rev-vdW-DF2 run on AlOBr (space group Pca2₁) finished: volume = 20.3 Å³ per atom
r2SCANh run on InHfTaO₆ (space group P1̄) finished: volume = 11.5 Å³ per atom
r2SCAN+U run on Cs₄Co₃O₈ (space group P4̄) finished: volume = 20.0 Å³ per atom
HSE06+D3 run on InTaOBr₄ (space group C2) finished: volume = 26.1 Å³ per atom
r2SCAN meta-GGA run on SrBePH (space group P4/nmm) finished: volume = 16.0 Å³ per atom
r2SCAN meta-GGA run on TaRe (space group Fd3̄m) finished: volume = 16.1 Å³ per atom
r2SCAN meta-GGA run on elpasolite K₂NaCrF₆ finished: volume = 13.9 Å³ per atom; vs measured: volume 14.17 Å³/atom (293 K, diffraction)
r2SCAN+rVV10 run on V₂FeBeAs₂ (space group P4̄m2) finished: volume = 12.9 Å³ per atom
r2SCAN meta-GGA run on MnTl₂Bi₂ (space group Ibam) finished: volume = 29.7 Å³ per atom
r2SCAN meta-GGA run on FeGaS₃ (space group P6₃mc) finished: volume = 21.6 Å³ per atom
r2SCAN meta-GGA run on Ca(O₂)₂ (space group P4₂/mnm) finished: volume = 15.0 Å³ per atom
r2SCAN+U run on CoCrO(AsO₄) (space group C2/c) finished: volume = 11.6 Å³ per atom
r2SCAN meta-GGA run on Ca₄La₂Au₂Cd (space group Immm) finished: volume = 31.5 Å³ per atom
r2SCAN meta-GGA run on Y₂O₂Te (space group I4/mmm) finished: volume = 19.2 Å³ per atom
DFT (PBE) run on LiIn₂AlS₅ (space group P2₁) finished: volume = 24.4 Å³ per atom
DFT (PBE) run on CeFeSi₂ (space group Cmcm) finished: volume = 16.9 Å³ per atom
r2SCAN+rVV10 run on TlIrS₂ (space group R3̄m) finished: volume = 20.2 Å³ per atom
r2SCAN+rVV10 run on TlTmTe₂ (space group R3̄m) finished: volume = 33.2 Å³ per atom
r2SCAN+rVV10 run on RbIO3 (space group R3m) finished: volume = 18.0 Å³ per atom; vs measured: RbIO3 (Pm-3m): volume 18.47 Å³/atom (diffraction)
r2SCAN+rVV10 run on SrMnSn (space group P4/nmm) finished: volume = 27.6 Å³ per atom; vs measured: volume 28.01 Å³/atom (diffraction)
r2SCAN meta-GGA run on Hf₆CoGa₂ (space group P6̄2m) finished: volume = 19.1 Å³ per atom
r2SCAN meta-GGA run on NaNi₂S₂ (space group P3̄m1) finished: volume = 15.9 Å³ per atom
r2SCAN+U run on Sr₃CoO₅ (space group P3̄) finished: volume = 15.6 Å³ per atom
r2SCAN meta-GGA run on YNi₃Sn₂ (space group P6/mmm) finished: volume = 17.3 Å³ per atom
r2SCAN+rVV10 run on K₃Zn₂F₇ (space group I4/mmm) finished: volume = 14.2 Å³ per atom; vs measured: volume 14.60 Å³/atom (diffraction)
r2SCAN meta-GGA run on Ti₃SnH₂ (space group P4₂/mmc) finished: volume = 12.6 Å³ per atom
r2SCAN+U run on Cs₂NaCeF₆ (space group P3̄m1) finished: volume = 20.2 Å³ per atom
r2SCAN+rVV10 run on Rb₂Ge₂O₃ (space group I2₁3) finished: volume = 19.8 Å³ per atom
DFT (PBE) run on LuIr₂Ge₂ (space group P4/nmm) finished: volume = 17.8 Å³ per atom
r2SCAN+rVV10 run on Cs₂ZnMn₂S₄ (space group P4₂/nnm) finished: volume = 25.7 Å³ per atom
DFT (PBE) run on SiC (space group P6̄m2) finished: volume = 21.4 Å³ per atom; vs measured: SiC (R3m): volume 10.33 Å³/atom (diffraction)
r2SCAN+rVV10 run on CsMo3Te3 (space group P63/m) finished: volume = 29.2 Å³ per atom